Computed values

- NaSrZrSbO6 (space group #216): DD-r²SCANH with spin-orbit coupling calculated bandgap 6.92 eV
- KIn2Se2 (space group #166), no spin: r²SCAN+rVV10 calculated bandgap 0.00 eV
- CsZnScTe3 (space group #63): HSE06 calculated bandgap 1.73 eV
- HfMoO4 (space group #65): r²SCAN0 calculated bandgap 2.52 eV
- Mg3TeSe2 (space group #15): evGW0 calculated bandgap 2.75 eV
- InAl2As3 (space group #9): DD-RSH-CAM with spin-orbit coupling calculated bandgap 2.07 eV
- wurtzite BP (space group P63mc): GW (G0W0 from r²SCAN) calculated bandgap 1.91 eV [experiment: BP (phase not stated): band gap 2.1 eV (approximate value)]
- ordered BiSbTe1.5Se1.5 (space group #160): HSE06 calculated bandgap 0.54 eV
- MgCd2S3 (space group #36): DD-r²SCANH with spin-orbit coupling calculated bandgap 3.69 eV
- NiVO4 (space group C2/c): r²SCAN+U calculated bandgap 0.51 eV
- MgCN2 (space group #166): r²SCAN+rVV10 calculated bandgap 4.24 eV
- Ba3Lu4O9 (space group #146): HSE06 calculated bandgap 4.99 eV [experiment: band gap 5.64 eV (powder, diffuse reflectance)]